With HSE06, we obtain for AgCu2SbS4 [I-42m] a calculated direct band gap of 0.97 eV, a volumetric mass density of 4.76 g/cm^3 and a signed distance to the hull of all other phases (positive above) of 3 meV per atom.
Calculations on K₂Ca₂Ge₂O₇ [P3̄1m] with r2SCAN yield a calculated VBM–CBM gap of 4.55 eV.
Calculations on TiFe2B4 [Immm] with r2SCAN yield a formation energy of -0.58 eV/atom.
With self-consistent phonons (a learned potential corrected by r²SCAN+rVV10, on DFT's structure as the potential relaxed it when warm), we obtain for Li3YIn4 [R-3m] (temperature: 300) a lowest static phonon frequency in the supercell at 300 K (SCPH, r2SCAN-corrected potential) of -15 1/cm, a lowest static phonon frequency among unit-cell-doubling modes at 300 K from SCPH using an r²SCAN-corrected interatomic potential of -15 1/cm, a lowest static optical phonon frequency at Γ (SCPH, r²SCAN-corrected potential, 300 K) of 59 1/cm, a lattice anharmonicity σ for thermal plus zero-point displacements at 300 K by SCPH with an r2SCAN-corrected machine-learning force field of 0.30, a V(300 K) from SCPH with an ML potential corrected to r²SCAN of 21.62 Å^3/atom and a degree of anharmonicity σ at 300 K from SCPH with a machine-learned potential corrected to r2SCAN, neglecting zero-point vibrations of 0.29.
With r2SCAN, we obtain for the (112) surface of Ba2Ag3InSn4 [P-4m2] a surface formation energy of 0.58 J/m^2.
Calculations on Heusler Co₂TiSi with r2SCAN yield a volumetric mass density of 6.91 g/cm^3, a signed distance to the hull of all other phases (positive above) of -99 meV per atom, an E_coh of 5.37 eV/atom and a density of states at the Fermi level of 0.20 per eV per atom.
With r2SCAN, we obtain for LiBeBO₃ (010) [P2₁/c] a surface formation energy of 0.18 J/m^2.
Calculations on Si2Te [P2/c] with optB86b-vdW yield a cell volume per atom of 25.3 Å^3/atom.
With r2SCAN, we obtain for Zr2Mn3Ir [P63/mmc] a cell volume per atom of 16.4 Å^3/atom.
With r²SCAN+rVV10, we obtain for BeCdSn₂As₄ (102) [I4̄2m] a valence band maximum below the vacuum level of 5.21 eV.
With r2SCAN, we obtain for Hf₄CuSi₃ [Pmm2] a compression modulus of 156 GPa.
Calculations on LaAg₂Sb₂ (100) [P4/nmm] with r²SCAN+rVV10 yield a surface formation energy of 0.62 J/m^2.
With HSE06, we obtain for Cu₂GeTe₂Se [Cc] (temperature: 300) (remark: k-mesh untested) a lattice thermal conductivity along the most conductive direction at 300 K from the Boltzmann transport equation with HSE06 of 3.50 W/(m·K), an average isotopically pure lattice thermal conductivity at 300 K (BTE, HSE06) of 3.45 W/(m·K), a lattice contribution to the a-axis thermal conductivity at 300 K (HSE06 + BTE) of 3.49 W/(m·K), a κ_lat along the b axis at 300 K from the phonon Boltzmann equation in HSE06 of 3.47 W/(m·K) and a c-axis lattice thermal conductivity at 300 K from the Boltzmann transport equation with HSE06 of 3.37 W/(m·K).
Calculations on MgCd₇O₈ [Fm3̄m] with HSE06 yield a formation energy of -1.22 eV/atom.
Measurements on SrMoO4 (I41/a) find a thermal conductivity of 4.2 W/(m K) (in the basal plane, 300 K) and a thermal conductivity of 4.2 W/(m K) (tetragonal, single crystal, along c, 300 K). With r2SCAN, we obtain for scheelite-type SrMoO4 [I41/a] an aa component of the lattice thermal conductivity tensor at 300 K (BTE with r2SCAN force constants) of 3.89 W/(m·K), a κph(300 K) parallel to b from the Peierls–Boltzmann equation at the r²SCAN level of 3.89 W/(m·K), a lattice thermal conductivity along [001] at 300 K obtained by solving the BTE with r2SCAN force constants of 3.32 W/(m·K), a r2SCAN BTE mean free path Λ50 at 50% thermal conductivity accumulation at 300 K of 16.6 nm, a r2SCAN-BTE orientationally averaged lattice thermal conductivity at 300 K in the isotopically pure limit of 3.75 W/(m·K) and a Γ_4ph/Γ_total of heat-carrying phonons at 300 K (r2SCAN, BTE) of 7.8 %.
Calculations on TaRu₃ [Pm3̄m] with r²SCAN, from the Fermi surface yield a mean intraband plasma frequency of 7.90 eV.